{"formula": "MgCs4As2", "sg": "R-3m, no. 166", "xc": "mBEEF", "formation energy from the elements [eV atom⁻¹]": -0.51}
{"formula": "IrRuMoO6", "sg": "P-3m1, no. 164", "case": "at 6 GPa", "xc": "rMS-RPBEl", "computed VBM–CBM gap [eV]": 0.00}
{"formula": "anatase TiO2", "sg": "I41/amd", "xc": "WC", "average volume per atom [Å³/atom]": 11.4, "observed": "volume 11.37 Å³/atom (298 K, diffraction)"}
{"formula": "MnP-type MoAs", "sg": "Pnma", "case": "+2% biaxial strain in the (001) plane", "xc": "CHGNet 0.3.0 (machine-learned potential)", "elastic strain energy [meV per atom]": 3.550, "average in-plane stress (tensile positive) [GPa]": 1.546}
{"formula": "Bi2GeO5", "sg": "Cmc2_1, no. 36", "xc": "DFT (r2SCAN)", "maximum first-shell O–neighbour separation r_max [Å]": 2.781}
{"formula": "Mo2WGe2Si4", "sg": "C2/m, no. 12", "xc": "PET-MAD-S 1.6 (machine-learned potential)", "remark": "without LO-TO splitting", "highest-frequency Γ mode without LO–TO splitting [cm^-1]": 423}
{"formula": "Al5CoPt4", "sg": "P4/mmm, no. 123", "xc": "DFT (PBEsol)", "mean density of states in a window of roughly ±0.2 eV centred on EF [states/eV per atom]": 0.381, "near-EF spin polarization [%]": 1.83, "largest on-site spin moment [μB]": 0.688}
{"formula": "ordered Al0.625Ga0.375N", "sg": "C222, no. 21", "case": "-0.75% uniaxial strain along [100]", "xc": "DD-r2SCANH", "computed VBM–CBM gap [eV]": 4.27}
{"formula": "PbBaGe2O6", "sg": "Fm-3m, no. 225", "xc": "MN15-L", "remark": "doubtful", "direction-averaged hole mass mh (harmonic mean) [m0]": 0.965}
{"formula": "TiSrF6", "sg": "R-3m, no. 166", "case": "on the lattice of SrCrF6", "xc": "vdW-DF2", "computed Eg (direct) [eV]": 4.133}
{"formula": "Li5PTe", "sg": "P4/mmm, no. 123", "xc": "DFT (r2SCAN)", "electron band mass [m0]": 0.43}
{"formula": "MgBa5Te5S", "sg": "Cm, no. 8", "xc": "PET-OMat-S+D3(BJ) (machine-learned potential)", "remark": "without LO-TO splitting", "highest-frequency Γ mode without LO–TO splitting [cm^-1]": 221}
{"formula": "ZrNbSi2Bi2", "sg": "P4mm", "case": "-2.4% uniaxial strain along [001]", "xc": "SCAN", "remark": "doubtful", "mean density of states in a window of roughly ±0.2 eV centred on EF [states/eV per atom]": 0.320}
{"formula": "Ni3Co2Fe2", "sg": "Cmmm, no. 65", "xc": "SevenNet-0 (machine-learned potential)", "formation energy from the elements [eV atom⁻¹]": 0.06}
{"formula": "CuC2N3", "sg": "Cmcm, no. 63", "case": "+3.6% shear strain between [001] and [100]", "xc": "DFT (r2SCAN)", "strong-absorption onset (α = 10 μm⁻¹) [eV]": 2.784, "optical reflectance for 589 nm light [%]": 17.55, "optical constant n at 589 nm": 2.442, "imaginary part of the refractive index at 589 nm": 0.000, "optical constant n at 193 nm": 1.603, "imaginary part of the refractive index at 193 nm": 1.150}
{"formula": "Ag2PdMg4", "sg": "R-3m, no. 166", "xc": "DFT (r2SCAN)", "elastic stiffness coefficient c33 [GPa]": 99.01, "elastic stiffness coefficient c44 [GPa]": 28.82, "Poisson's ratio νH in the Hill approximation": 0.302, "longitudinal sound velocity vl (polycrystalline) [km s⁻¹]": 4.435, "transverse sound velocity vt of the polycrystalline aggregate [km s⁻¹]": 2.361, "ΘD (elastic) [K]": 293.8}
{"formula": "SnScIO6", "sg": "P312, no. 149", "xc": "DFT (r2SCAN)", "average volume per atom [Å³/atom]": 12.3}
{"formula": "Ru8Nb", "sg": "I4/mmm, no. 139", "xc": "DFT (r2SCAN)", "mean density of states in a window of roughly ±0.2 eV centred on EF [states/eV per atom]": 1.083}
{"formula": "PtAg3Cu4", "sg": "Pmm2", "case": "+0.5% biaxial strain in the (100) plane", "xc": "DFT (r2SCAN)", "mean density of states in a window of roughly ±0.2 eV centred on EF [states/eV per atom]": 0.231, "elastic strain energy [meV per atom]": 0.224, "average in-plane stress (tensile positive) [GPa]": 0.633}
{"formula": "Fe3DyB2", "sg": "P6/mmm, no. 191", "xc": "PBEsol+DMFT", "largest persistent d-electron local moment in the paramagnet [μB]": 0.580, "largest instantaneous d-shell moment m_inst [μB]": 1.790, "m*/m_band": 1.763}
{"formula": "GdS2", "sg": "P2_1/c, no. 14", "xc": "hybrid DFT (HSE06)", "computed VBM–CBM gap [eV]": 0.62}
{"formula": "Mo6Nb5Ta", "sg": "Immm, no. 71", "case": "+1.5% biaxial strain in the (100) plane", "xc": "DFT (PBEsol)", "average volume per atom [Å³/atom]": 16.5}
{"formula": "CuPdCo4", "sg": "P-6, no. 174", "case": "-0.8% uniaxial strain along [11-20]", "xc": "hybrid DFT (HSE06)", "remark": "doubtful: the cells may be in different spin or electronic states, so their differences needn't come from the stated change", "mean density of states in a window of roughly ±0.2 eV centred on EF [states/eV per atom]": 0.373, "near-EF spin polarization [%]": -29.41, "largest on-site spin moment [μB]": 2.204}
{"formula": "Ni4PdCoPt2Si4", "sg": "Fmm2, no. 42", "xc": "mBEEF", "computed VBM–CBM gap [eV]": 0.00}
{"formula": "CoAg7", "sg": "I4/mmm", "xc": "EAM (force field)", "average volume per atom [Å³/atom]": 16.4}
{"formula": "Be2Hg3SSe4", "sg": "R3m", "xc": "DFT (r2SCAN)", "remark": "doubtful: the gap is so narrow that the bands may be inverted", "electron band mass [m0]": 0.04}
{"formula": "CuIr4Sr2Sb3", "sg": "P-4m2, no. 115", "xc": "SevenNet-l3i5 (machine-learned potential)", "frequency of the lowest Γ-point optical mode (negative values denote imaginary frequencies) [cm^-1]": 43.74}
{"formula": "SnRhTa4", "sg": "I422, no. 97", "xc": "DFT (PBEsol)", "frequency of the lowest Γ-point optical mode (negative values denote imaginary frequencies) [cm^-1]": 41.16}
{"formula": "In2PtGeO6", "sg": "R3, no. 146", "xc": "vdW-DF2", "formation energy from the elements [eV atom⁻¹]": -1.31}
{"formula": "MnCaBaO4", "sg": "I4mm, no. 107", "xc": "DFT (PBEsol)", "remark": "doubtful", "electron band mass [m0]": 0.40}
{"formula": "BSiSbN4", "sg": "R3, no. 146", "xc": "DD-RSH-CAM", "computed VBM–CBM gap [eV]": 5.01}
{"formula": "LiS", "sg": "P63/mmc", "xc": "hybrid DFT (HSE06)", "remark": "doubtful: it includes the strain energy of another functional's geometry", "formation energy from the elements [eV atom⁻¹]": -1.01}